DFT results

Task: estimate the r²SCAN result for hexagonal Hf2VC [P6_3/mmc, hexagonal].
Answer: V/N 16.1 Å³/atom

Q: What does r²SCAN give for orthorhombic TiRu2IrAl2 [Cmmm, orthorhombic]?
A: The V/N is 13.7 Å³/atom.

Q: What does r2SCAN+SOC give for hexagonal WPt5 [P-62m, hexagonal] (uniaxially strained by +2% along [1-100])?
A: The V/N is 15.3 Å³/atom.

Q: What does HSE give for orthorhombic HfGa2 [Cmcm, orthorhombic]?
A: The V/N is 18.0 Å³/atom.
In experiments on HfGa2 (I41/amd), the volume is 17.36 Å³/atom (diffraction).

Task: estimate the GGA-PBEsol result for AgCuAl6 [Fm-3m].
Answer: V/N 15.6 Å³/atom

Q: What does HSE give for tetragonal V2Ir3In [P4/mmm, tetragonal]?
A: The V/N is 14.5 Å³/atom.

Task: estimate the r2SCAN+D3(BJ) result for 1T-HfSe2 [P-3m1] (at 1 GPa).
Answer: V/N 24.5 Å³/atom

Task: estimate the mBEEF result for monoclinic AgInS2O8 [C2/m, monoclinic].
Answer: V/N 14.5 Å³/atom

Q: What does LDA give for tetragonal RbMgH2Cl [P4/mmm, tetragonal]?
A: The V/N is 17.4 Å³/atom.

Q: What does PET-OMAD-S (machine-learned potential) give for tetragonal Be2SnPbSb4 [I-4, tetragonal]?
A: The V/N is 28.0 Å³/atom.

Task: estimate the PET-OMat-S (machine-learned potential) result for Zn3MoN4 [I-42m].
Answer: V/N 12.4 Å³/atom
As measured, Zn3MoN4 (Pmn21) has a volume of 12.33 Å³/atom (295 K, diffraction).

Q: What does LDA give for rhombohedral Se4O9 [R-3, rhombohedral] ((0001) in-plane biaxial strain of -3%)?
A: The V/N is 11.4 Å³/atom.

Q: What does HSE give for tetragonal Nb2Pt3 [I4/mmm, tetragonal]?
A: The V/N is 16.4 Å³/atom.

Q: What does r²SCAN give for AuSn2Sb [C2/m]?
A: The V/N is 25.8 Å³/atom.

Q: What does PET-MAD-S 1.6 (machine-learned potential) give for rhombohedral Sn7Se5Te2 [R-3m, rhombohedral]?
A: The V/N is 28.8 Å³/atom.

Task: estimate the r2SCAN+rVV10 result for tetragonal Sc2RhNi [P4/mmm, tetragonal].
Answer: V/N 15.9 Å³/atom

Task: estimate the HSE12 result for orthorhombic Hf6ScInN2 [Amm2, orthorhombic].
Answer: V/N 18.3 Å³/atom

Q: What does MACE-MPA-0 (machine-learned potential) give for orthorhombic Ba3ZnO4 [Cmmm, orthorhombic]?
A: The V/N is 20.1 Å³/atom.

Q: What does r²SCAN give for monoclinic Sc3AlN4 [C2/m, monoclinic] ((001) in-plane biaxial strain of +1.5%)?
A: The V/N is 10.9 Å³/atom.

Task: estimate the LDA+SOC result for trigonal Th2P2Se [P-3m1, trigonal].
Answer: V/N 24.5 Å³/atom

Task: estimate the r2SCAN+D3(BJ)-ATM result for tetragonal K2TeCl4I2 [I4/mmm, tetragonal] (external pressure of 4.5 GPa).
Answer: V/N 28.2 Å³/atom

Q: What does SCAN give for tetragonal Li5PS [P4/mmm, tetragonal] (remark: doubtful: the cell isn't fully relaxed)?
A: The V/N is 13.9 Å³/atom.

Q: What does MACE-MPA-0 (machine-learned potential) give for Cu2NiPt [P4/mmm]?
A: The V/N is 12.7 Å³/atom.

Q: What does rMS-RPBEl give for tetragonal LiCa2SbO [P4/mmm, tetragonal]?
A: The V/N is 20.7 Å³/atom.

Task: estimate the HISS+SOC result for rock-salt SnTe [Fm-3m] (+3% uniaxial strain along [110]).
Answer: V/N 32.3 Å³/atom
As measured, unstrained SnTe (Fm-3m) has a volume of 31.55 Å³/atom (diffraction).

Q: What does optB86b-vdW give for YNiGa [P-6m2]?
A: The V/N is 18.4 Å³/atom.

Q: What does HSE give for cubic MgIn3 [Pm-3m, cubic]?
A: The V/N is 24.6 Å³/atom.

Q: What does HSE give for monoclinic PbCd3S4 [Cm, monoclinic]?
A: The V/N is 26.5 Å³/atom.

Q: What does HSE06+D3(BJ) give for Al2Sn4O11 [P-1]?
A: The V/N is 12.2 Å³/atom.

Task: estimate the GGA-PBEsol result for zinc-blende beryllium sulphide.
Answer: V/N 14.1 Å³/atom

Task: estimate the PET-OMAD-S (machine-learned potential) result for monoclinic Mg2BeHgZn2S6 [C2, monoclinic].
Answer: V/N 20.1 Å³/atom

Task: estimate the PET-OMat-S (machine-learned potential) result for orthorhombic zinc monoarsenide (external pressure of 8 GPa).
Answer: V/N 18.2 Å³/atom
Experiment gives ZnAs (Pbca) at ambient pressure a volume of 19.49 Å³/atom (300 K, diffraction).